DD-PBE0 predicts that S substituting for O (next to 4 La) in La2NbO5 in I4/m (1 in 20) has a calculated widest gap near the Fermi level of 2.966 eV and a calculated gap between filled and empty levels of 2.966 eV.

DD-r2SCANH predicts that YSc2N3 in No. 59 has a calculated widest gap near the Fermi level of 0.952 eV and a calculated gap between filled and empty levels of 0.952 eV.

HSE predicts that In3GaAs3Sb in R3m has a calculated widest gap near the Fermi level of 0.347 eV and a calculated gap between filled and empty levels of 0.347 eV.

HSE predicts that As substituting for S (next to 6 Mg) in Mg6CdZnS8 in P4/mmm (1 in 16) (remark: doubtful) has a calculated widest gap near the Fermi level of 0.426 eV, a net spin moment of the cell of 1 μB and a largest spin moment on one atom of 0.444 μB.

AM05 predicts that M-YTaO4 in No. 15 has a calculated widest gap near the Fermi level of 4.079 eV and a calculated gap between filled and empty levels of 4.079 eV. Experimentally, YTaO4 (C2/c) has a band gap of 5.0 eV (transmittance).

HSE predicts that a neutral As vacancy in AgNi2AsO6 in R3 (40-atom cell) (remark: doubtful) has a calculated widest gap near the Fermi level of 0.802 eV, a calculated gap between filled and empty levels of 0.802 eV, a net spin moment of the cell of 9 μB and a largest spin moment on one atom of 1.720 μB.

MS0 gives a Ge atom occupying an Al lattice site in AlB2As3 in No. 119 (1 out of 9) a calculated widest gap near the Fermi level of 0.836 eV and a calculated gap between filled and empty levels of 0.000 eV.

HSE predicts that a P atom occupying a Te lattice site (site 2 of 2) in ordered ZnTe0.4S0.2Se0.4 in No. 1 (doped with 16.7% phosphorus) has a calculated widest gap near the Fermi level of 2.333 eV and a calculated gap between filled and empty levels of 0.000 eV.